Calculated properties

Within SOGGA11-X, magnesium vanadium sulfide (MgV₂S₆) (C2/m, no. 12) (+3% biaxial strain in the (001) plane) is found to have a calculated E_g^dir of 3.228 eV.
Within HSE06, KRb3Cl4F4 (Amm2) (+1.8% shear strain between [001] and [100]) is found to have a calculated E_g^dir of 4.772 eV, a ΔE vs. the undeformed cell of 0.072 meV/atom and a tangential stress of 0.050 GPa.
Within SOGGA, ordered PbS₀.₈Te₀.₂ (R3̄m, no. 166) (-2% biaxial strain in the (11-20) plane) (remark: doubtful: the gap is so narrow that the bands may be crossed or inverted) is found to have a calculated E_g^dir of 0.240 eV.
magnesium zinc oxide (MgZn₂O₃) (Cmc2₁, no. 36) was studied in mTASK, where its calculated E_g^dir equals 2.993 eV. Measurements on MgZn2O3 (alloy, P63mc) find a band gap of 3.99 eV (film, optical transmission).
Within HSE06, gold aluminum telluride (AuAlTe₂) (I4̄2d, no. 122) is found to have a calculated E_g^dir of 1.144 eV.
Ga2AsSb (P3m1) (at 4 GPa) was studied in HSE06, where its calculated E_g^dir equals 0.308 eV. When GaAs0.5Sb0.5 (alloy, F-43m) at ambient pressure is measured, the band gap is 0.81 eV.
Within HISS+SOC, BeAgVO4 (I-4) is found to have a calculated E_g^dir of 4.272 eV.
MgInNO (Pmc2₁, no. 26) was studied in HSE06, where its calculated E_g^dir equals 1.790 eV and its reciprocal of the direction-averaged inverse hole effective mass equals 1.446 m_0.
Within r2SCAN, indium mercury fluoride (InHgF₃) (Pm3̄m, no. 221) is found to have a calculated E_g^dir of 3.407 eV.
Within PBE0+SOC, mercury thallium lead chloride (HgTl₂PbCl₄) (C2/m, no. 12) is found to have a calculated E_g^dir of 3.743 eV.
ordered Mg₀.₅Zn₀.₅O (Cmmm, no. 65) (+1.5% biaxial strain in the (001) plane) was studied in r2SCAN0, where its calculated E_g^dir equals 4.799 eV. Measurements on Mg0.5Zn0.5O (alloy, P63mc) find a band gap of 4.5 eV (film).
Within HSE12s+SOC, 9R-BaRuO₃ (+1.6% uniaxial strain along [0001], other dimensions held) (remark: doubtful) is found to have a calculated E_g^dir of 0.216 eV.
Within LDA, CdHgBe2Te4 (P3m1) is found to have a calculated E_g^dir of 0.452 eV.
β-KrF₂ (at 1.5 GPa) was studied in DD-PBE0, where its calculated E_g^dir equals 7.162 eV.
Within LDA, Be₂Zn₃S₄Se (I4̄m2, no. 119) is found to have a calculated E_g^dir of 2.571 eV.
SnGeSi₄ (Imm2, no. 44) (at 0.5 GPa) was studied in r2SCAN, where its calculated E_g^dir equals 0.475 eV.
Within DD-RSH-CAM, ordered Cs₀.₅Na₀.₅Li₂As₀.₅P₀.₅ (Pmm2, no. 25) is found to have a calculated E_g^dir of 1.282 eV.
Within LDA, rhodium bismuth selenide (RhBiSe) (P2₁3, no. 198) (at 10 GPa) is found to have a calculated E_g^dir of 0.770 eV.
ordered Al₁.₅In₀.₅S₃ (R3, no. 146) was studied in evGW@r2SCAN, where its calculated E_g^dir equals 3.817 eV.
Within r2SCAN, LuMoO₄Cl (P1̄, no. 2) (+2% biaxial strain in the (001) plane) is found to have a calculated E_g^dir of 3.305 eV.
RaMgPH (P3m1, no. 156) was studied in HSE06, where its calculated E_g^dir equals 3.026 eV.
Within revPBE0, rubidium lanthanum thallium selenide (RbLa₂TlSe₄) (P6̄m2, no. 187) is found to have a calculated E_g^dir of 3.945 eV.
ordered Sc₀.₇₅In₀.₂₅N (Cmmm, no. 65) (+3% biaxial strain in the (001) plane) was studied in DSH, where its calculated E_g^dir equals 1.897 eV.
Cs2Rb2OAt2 (I4/mmm) was studied in HSE06, where its calculated E_g^dir equals 2.021 eV, its reciprocal of the direction-averaged inverse hole effective mass equals 1.623 m_0, its Hill-averaged shear modulus G_H equals 4.23 GPa, its Young's modulus (Voigt–Reuss–Hill average) equals 11.06 GPa, its second-order elastic constant C11 equals 19.77 GPa and its second-order elastic constant C12 equals 6.71 GPa.